Calculated properties

[vdW-DF-C09] NbP in I41md, (110) surface, 7.0 Å film: calculated Eg = 0.0 eV [observed: bulk NbP (non-centrosymmetric tetragonal, I41md): band gap 0 eV (metallic, no gap)]
[PET-OMat-S (machine-learned potential)] hcp nickel, (10-10) face, t_film = 16.9 Å: surface energy = 2.1 J m-2 [observed: Ni (Fm-3m): mean surface energy 1.86 J/m²]
[PBE+D3(BJ)] monoclinic Bi4Sb2Te9 in Cm, No. 8, sheet, 1 ML: electron affinity = 4.2 eV
[DFT (PBEsol)] hexagonal trisodium phosphide, (0001) face, t_film = 8.8 Å: average nearest-neighbor distance ⟨dNN⟩ = 2.885 angstrom, slab thickness d between the centres of the outermost atoms = 7.205 angstrom, shortest nearest-neighbor distance = 2.845 angstrom
[r2SCAN meta-GGA] Mo3CrN4 in P-6m2, (11-20) surface, 7.0 Å film (remark: doubtful): work function Φ = 4.3 eV
[SevenNet-l3i5+D3(BJ) (machine-learned potential)] orthorhombic In2AlAs2Sb in Imm2, No. 44, (100) face, t_film = 6.4 Å: surface energy = 0.6 J m-2
[PET-OMAD-S (machine-learned potential)] SrCaZnWO6 in Pc: volume = 12 Å³ per atom
[DFT (PBEsol)] orthorhombic Cs6Cl5Br in Cmmm, No. 65: G_Hill = 10.77 GPa, VRH Young's modulus = 27.05 GPa
[r2SCAN meta-GGA] CoNiSi4 in R-3m, (11-20) surface, 3.8 Å film: work function Φ = 4.7 eV
[DFT (PBE)] SnGe in F-43m: ρ = 5.291 g cm⁻³, average nearest-neighbor distance ⟨dNN⟩ = 2.692 angstrom, average distance from Ge to its 4 nearest neighbors = 2.692 angstrom, average distance from Sn to its 4 nearest neighbors = 2.692 angstrom
[DFT (PBE)] BiGaTa2Se8 in P2, sheet, 1 layer (remark: doubtful: it includes the strain energy of another functional's geometry): heat of formation = -0.6 eV/atom
[r2SCAN meta-GGA] AgAl3 in R-3m, (010) surface, 8.7 Å film: work function Φ = 4.1 eV
[DFT (PBEsol)] TiHfCN in I-4m2, neutral C vacancy (next to 4 Hf and 2 Ti), 32-atom cell: near-Fermi-level density of states (DOS, window half-width ≈ 0.4 eV) = 0.329 states/eV per atom
[HSE06@PBE] cubic aluminium antimonide in F-43m, No. 216: calculated max. energy gap near EF = 1.789 eV, calculated energy of the lowest unoccupied state relative to the highest occupied state = 1.789 eV [observed: band gap 1.6 eV (sphalerite, 298 K)]
[DFT-LDA] HfSSe, neutral S-site vacancy (V_S) in a sheet, 36 atoms/cell: thickness d from the bottommost to the topmost atom = 3.223 angstrom, mean outward relaxation of the nearest neighbours around the defect = 0.397 angstrom, displacement d_max of the most displaced host atom = 0.398 angstrom
[PBE+D3(BJ)] monoclinic WMoS2Te2 in Pm, No. 6, sheet, 1 ML: energy of cleavage = 0.4 J m-2